Calculated properties

We ran DFT (LDA) on InAl2P3 [I-4m2] (+1% uniaxial strain along [001]) and found that its volume is 21.8 Å³/atom. We ran HISS on α2-trititanium aluminide and found that its volume is 16.3 Å³/atom. In experiments on it, the volume is 16.72 Å³/atom (300 K, diffraction). We ran hybrid DFT (HSE06) on cubic Ca<sub>6</sub>ZrSe<sub>2</sub>S<sub>6</sub> [Fm-3m, no. 225] and found that its volume is 25.1 Å³/atom. When trigonal ordered CdSe<sub>0.75</sub>Te<sub>0.25</sub> [P3m1, no. 156] is calculated with Stillinger-Weber (force field), the volume is 29.2 Å³/atom.